Simulation summary

According to LDA, Sb2Se2Te [#166] has a volume of 27.3 Å³/atom. Measurements on Sb2Se2Te (R3m) find a volume of 28.79 Å³/atom (diffraction). At the PET-OMat-S (machine-learned potential) level, the Ta-Cu-Al compound TaCuAl [#129] shows a volume of 15.6 Å³/atom. At the r2SCAN level, beta-magnesium silicide (at 1.5 GPa) shows a volume of 20.6 Å³/atom. Measurements on Mg2Si (Fm-3m) at ambient pressure find a volume of 21.34 Å³/atom (diffraction). At the HSE06 level, KLiCu2Br4 [I222] shows a volume of 29.4 Å³/atom. At the PBEsol level, Hg4ZnSe2Te3 [#160] shows a volume of 30.9 Å³/atom. At the LDA level, BeCu2I4 [I-42m] shows a volume of 27.3 Å³/atom. At the HISS level, the Ta-Nb-Mo compound TaNb3Mo4 [#47] shows a volume of 16.4 Å³/atom. At the vdW-DF3-opt1 level, zirconium selenide (ZrSe) [#129] shows a volume of 19.8 Å³/atom. At the MACE-MPA-0 (machine-learned potential) level, MoZn4 [Im-3m] shows a volume of 21.2 Å³/atom. At the r2SCAN level, GeSi3 [P3m1] (at 8 GPa) shows a volume of 19.2 Å³/atom. According to r2SCAN+SOC, WTaGeSi3 [#38] has a volume of 14.3 Å³/atom. At the LDA level, CaPdO3 [Cmcm] shows a volume of 10.7 Å³/atom. According to PBEsol, Sn2Pb2SSe3 [#160] has a volume of 26.6 Å³/atom. At the PET-OMat-S (machine-learned potential) level, Ba2AgAuP2 [P-6m2] shows a volume of 26.5 Å³/atom. According to PBEsol, the Pt-In compound PtIn [#166] has a volume of 17.4 Å³/atom. According to MS2, CdSe [Fm-3m] (-2.4% biaxial strain in the (110) plane) has a volume of 22.1 Å³/atom. When unstrained CdSe (P63mc) is measured, the volume is 28.05 Å³/atom (diffraction).